{"compound": "Sm₄AlS₂", "space_group": "Cmcm", "method": "r2SCAN+rVV10", "remark": "4f moments left out; the magnetic order is undecided", "net spin moment [Bohr magnetons per atom]": 0.12}
{"compound": "Co2MnGe", "space_group": "Pmn21", "method": "DFT (r2SCAN)", "net spin moment [Bohr magnetons per atom]": 1.70, "observed": "Co2MnGe (Fm-3m): saturation moment per atom 1.278 μB (saturation magnetisation)"}
{"compound": "B2 AgZn", "method": "DFT (r2SCAN)", "net spin moment [Bohr magnetons per atom]": 0.00}
{"compound": "Nb₄N₅", "space_group": "I4/m", "method": "DFT (r2SCAN)", "net spin moment [Bohr magnetons per atom]": 0.00}
{"compound": "BaO₃", "space_group": "P-42₁m", "method": "hybrid DFT (HSE06)", "net spin moment [Bohr magnetons per atom]": 0.00}
{"compound": "IrSbTe", "space_group": "P2₁3", "method": "DFT (r2SCAN)", "net spin moment [Bohr magnetons per atom]": 0.00}
{"compound": "Ca₂YBiO₆", "space_group": "R3", "method": "DFT (r2SCAN)", "net spin moment [Bohr magnetons per atom]": 0.00}
{"compound": "W₂FeB₂", "space_group": "Immm", "method": "DFT (r2SCAN)", "remark": "the magnetic order is undecided", "net spin moment [Bohr magnetons per atom]": 0.00}
{"compound": "ThMoSi₂", "space_group": "Pnma", "method": "DFT (r2SCAN)", "net spin moment [Bohr magnetons per atom]": 0.00}
{"compound": "ZnTaO3", "space_group": "P-1", "method": "DFT (r2SCAN)", "net spin moment [Bohr magnetons per atom]": 0.00}
{"compound": "MgHgSn₂As₄", "space_group": "I-4", "method": "r2SCAN+rVV10", "net spin moment [Bohr magnetons per atom]": 0.00}
{"compound": "MgMnGe", "space_group": "P-62m", "method": "DFT (r2SCAN)", "net spin moment [Bohr magnetons per atom]": 0.00}
{"compound": "trifluorochlorosilane (SiClF₃)", "space_group": "P2₁", "method": "r2SCAN+rVV10", "net spin moment [Bohr magnetons per atom]": 0.00}
{"compound": "potassium tetrasilicate (K₂Si₄O₉)", "space_group": "P6₃/m", "method": "DFT (r2SCAN)", "net spin moment [Bohr magnetons per atom]": 0.00}
{"compound": "NbB₃", "space_group": "C2/c", "method": "DFT (r2SCAN)", "net spin moment [Bohr magnetons per atom]": 0.00}
{"compound": "SrPb₂SnTe₄", "space_group": "R-3m", "method": "HSEsol", "net spin moment [Bohr magnetons per atom]": 0.00}